formula	space group	case	experimental value	functional	remark	highest zone-center phonon [cm-1]
CdBe₃Se₃Te	R3m	-	-	SevenNet-l3i5 (machine-learned potential)	without LO-TO splitting	460
Ta₃Cr	P4/mmm	-	-	PET-OMat-S (machine-learned potential)	without LO-TO splitting	248
MgNbI4	R-3m	on the lattice of MgVI4	-	r2SCAN+D3(BJ)	without LO-TO splitting	282
tritin tetroxide	Pbam	-	Sn3O4 (monoclinic, P21/c): highest zone-centre phonon 700 cm⁻¹ (film, 295 K, Raman)	PBEsol	without LO-TO splitting	590
Ba₂SrPbPt₂O₆	Cm	-1.6% biaxial strain in the (010) plane	-	r²SCAN	without LO-TO splitting	570
HgPbZn₃S₃Te₂	Cm	on the lattice of CdHgZn3S3Te2	-	HSE06	without LO-TO splitting	337
In₂Al₃As₄Sb	R3m	on the lattice of In2Al3P4Sb	-	r²SCAN	without LO-TO splitting	404
sodium bismuth sulfide	R3̄m	on the lattice of NaDyS2	-	MACE-MPA-0 (machine-learned potential)	without LO-TO splitting	262
CdSnS2	C2/m	-2.4% biaxial strain in the (001) plane	-	CHGNet 0.3.0 (machine-learned potential)	without LO-TO splitting	222
Pb₂HgSn₃Se₆	C2/m	-	-	r²SCAN	without LO-TO splitting	186
CdInGaSe₂Te₂	C2	at 4 GPa	-	r²SCAN	without LO-TO splitting	252
ordered ZnS₀.₂₅Se₀.₇₅	P4̄3m	at 4 GPa	-	PBEsol	without LO-TO splitting	316
YCo₃B₂	P6/mmm	at 20 GPa	-	r²SCAN	without LO-TO splitting	696
K₂CdSnS₄	I4̄2m	-	-	PBEsol	without LO-TO splitting	346
Ge3Si6C	Cm	+1.5% uniaxial strain along [001]	-	MACE-MPA-0 (machine-learned potential)	without LO-TO splitting	466
In4NAs3	Pmm2	-	-	PBEsol	without LO-TO splitting	471
TaWV2C4	P3m1	-	-	PET-OMat-S (machine-learned potential)	without LO-TO splitting	728
Be₄CdTe₅	I4̄m2	+1.6% uniaxial strain along [001], other dimensions held	-	PBEsol	without LO-TO splitting	509
AlGe2Sb	I-42d	-	-	HSE06	without LO-TO splitting	372
Mg₂HfO₄	C2/m	-	-	PBEsol	without LO-TO splitting	725
Sn₂SSeTe₂	C2	-	-	PBEsol	without LO-TO splitting	294
Hf₂AlC	R3̄m	-	-	PET-OMat-S (machine-learned potential)	without LO-TO splitting	596
KCdSbI5Br	P1	-	-	PBEsol	without LO-TO splitting	155
Sr₄MgO₅	I4/mmm	-	-	MACE-MPA-0 (machine-learned potential)	without LO-TO splitting	592